Simulation summary

BeGeF₄ in P2₁/m, no. 11 by r2SCAN+rVV10 -> mean atomic volume 12.9 Å³ per atom
V₅W₅Os₆ in P1, no. 1, no spin by r2SCAN meta-GGA -> mean atomic volume 14.5 Å³ per atom
Y₃NiPd₂Al₃ in P-62m, no. 189 by r2SCAN meta-GGA -> mean atomic volume 19.2 Å³ per atom
YSn₃ in Amm2, no. 38 by r2SCAN meta-GGA -> mean atomic volume 27.0 Å³ per atom
NaHgCl₃ in I-4m2, no. 119 by r2SCAN+rVV10 -> mean atomic volume 27.2 Å³ per atom
BaFe₂O₄ in Imm2, no. 44 by r2SCAN+U -> mean atomic volume 15.8 Å³ per atom [experiment: BaFe2O4 (Cmc21): volume 15.47 Å³/atom (diffraction)]
RbCdIn₂P₃ in P3m1, no. 156 by r2SCAN meta-GGA -> mean atomic volume 27.4 Å³ per atom
AsCl₅ in Pmmn, no. 59 by r2SCAN+rVV10 -> mean atomic volume 27.4 Å³ per atom
Sc2Co3Al in P63/mmc by r2SCAN meta-GGA -> mean atomic volume 14.6 Å³ per atom
SrZn2P2 in P-3m1 by LAK -> mean atomic volume 21.2 Å³ per atom
BaBi3 in P63/mmc by r2SCAN meta-GGA -> mean atomic volume 37.9 Å³ per atom
Ba2Pt in R-3m by r2SCAN+rVV10 -> mean atomic volume 44.4 Å³ per atom
Ga₃Al₅O₁₂ in R3, no. 146 by r2SCAN meta-GGA -> mean atomic volume 8.9 Å³ per atom
CaLaOCl₃ in Cmmm, no. 65 by r2SCAN+rVV10 -> mean atomic volume 23.0 Å³ per atom
Fe2OF3 in P21 by r2SCAN+U -> mean atomic volume 11.6 Å³ per atom
Y2ZnTe4 in Fd-3m by HSE06+D3 -> mean atomic volume 31.8 Å³ per atom